DFT results

With PBE, we obtain for a neutral Si-on-Bi antisite (SiBi) in eulytine (Bi₄Si₃O₁₂) (38-site supercell) a theoretical largest spacing between adjacent energy levels near the Fermi level of 1.668 eV and a theoretical HOMO-LUMO gap of 1.668 eV. In the lab, undoped Bi4Si3O12 (I-43d) shows an optical gap of 4.35 eV (single crystal, transmission cut-off wavelength).
Calculations on a neutral Ge-on-Si antisite (GeSi) in Ge₅Si in P6₃mc (48-site supercell) with HSE06 yield a theoretical largest spacing between adjacent energy levels near the Fermi level of 0.441 eV and a theoretical HOMO-LUMO gap of 0.441 eV.
With PBEsol, we obtain for a Sb atom occupying a Te lattice site (SbTe) in ZnTe in F-43m (substitution level 1/16) a theoretical largest spacing between adjacent energy levels near the Fermi level of 1.154 eV and a theoretical HOMO-LUMO gap of 0.000 eV. Measurements on undoped ZnTe (F-43m) find a band gap of 2.3 eV (bulk).
With HSE06+D3(BJ), we obtain for a Sb atom occupying a Mg lattice site (SbMg) in B3 MgTe (dopant: Sb, 3.7%) a theoretical largest spacing between adjacent energy levels near the Fermi level of 1.221 eV, a theoretical HOMO-LUMO gap of 0.465 eV, a net spin magnetization integrated over the cell of 1 Bohr magnetons and a highest spin magnetic moment among all atomic sites of 0.258 Bohr magnetons. Experiment gives undoped MgTe (F-43m) a band gap of 3.6 eV.
With PBE0, we obtain for a neutral Se vacancy (VSe) in MoSSe in P-6m2 (24-site supercell) a theoretical largest spacing between adjacent energy levels near the Fermi level of 1.503 eV and a theoretical HOMO-LUMO gap of 1.503 eV. When MoSSe (P3m1) is measured, the optical gap is 1.68 eV (film, 1 layer, photoluminescence).
With mBJ, we obtain for Cd substituting for Al in delafossite CuAlO2 in R-3m (1 in 7) a theoretical largest spacing between adjacent energy levels near the Fermi level of 1.672 eV and a theoretical HOMO-LUMO gap of 0.000 eV.
Calculations on the neutral N self-interstitial (Nᵢ) in cubic GaN (32-site supercell) with PBEsol yield a theoretical largest spacing between adjacent energy levels near the Fermi level of 1.064 eV and a theoretical HOMO-LUMO gap of 0.000 eV. In the lab, undoped GaN (zincblende, F-43m) shows a band gap of 3.3 eV (low temperature).
Calculations on Si5C4Ge in I-4 with PBE yield a theoretical largest spacing between adjacent energy levels near the Fermi level of 0.903 eV and a theoretical HOMO-LUMO gap of 0.903 eV.
Calculations on a K atom occupying an Ag lattice site (KAg) in LiAgGa₂Te₄ in I-4 (substitution level 1/4) with PBE0@PBE yield a theoretical largest spacing between adjacent energy levels near the Fermi level of 2.447 eV and a theoretical HOMO-LUMO gap of 2.447 eV.
Calculations on a Sb atom occupying a Te lattice site (SbTe) in W₃MoSe₆Te₂ in Pmm2 (substitution level 1/4) with HSE06 yield a theoretical largest spacing between adjacent energy levels near the Fermi level of 0.800 eV and a theoretical HOMO-LUMO gap of 0.000 eV.
With PBE, we obtain for a Ta atom occupying a W lattice site (TaW) (site 1 of 2) in SrCaW₂O₈ in I-4 (substitution level 1/4) a theoretical largest spacing between adjacent energy levels near the Fermi level of 3.968 eV and a theoretical HOMO-LUMO gap of 0.000 eV.
Calculations on a Cl atom occupying a F lattice site (ClF) in Ca₃PbF₈ in Pm-3m (substitution level 1/16) with HSE06@PBE yield a theoretical largest spacing between adjacent energy levels near the Fermi level of 6.293 eV and a theoretical HOMO-LUMO gap of 6.293 eV.
With PBE, we obtain for a neutral Si-on-Sn antisite (SiSn) (site 2 of 2) in Sn₂GeSi₃N₈ in Pm (28-site supercell) a theoretical largest spacing between adjacent energy levels near the Fermi level of 2.192 eV and a theoretical HOMO-LUMO gap of 2.192 eV.
With HSEsol, we obtain for a Ge atom occupying a Ga lattice site (GeGa) (site 4 of 6) in Ga₂PAs in P3m1 (substitution level 1/18) (remark: doubtful) a theoretical largest spacing between adjacent energy levels near the Fermi level of 0.858 eV, a net spin magnetization integrated over the cell of 0.499 Bohr magnetons and a highest spin magnetic moment among all atomic sites of 0.053 Bohr magnetons. Experimentally, undoped GaP0.5As0.5 (alloy, F-43m) has a band gap of 2.05 eV.
With r2SCAN, we obtain for Ge substituting for Si in Hf2SnSiO8 in I-4m2 (1 in 4) a theoretical largest spacing between adjacent energy levels near the Fermi level of 4.058 eV and a theoretical HOMO-LUMO gap of 4.058 eV.
Calculations on α-Cr₂O₃ with PW91 yield a theoretical largest spacing between adjacent energy levels near the Fermi level of 1.677 eV and a theoretical HOMO-LUMO gap of 1.677 eV. In the lab, it shows a band gap of 3.4 eV.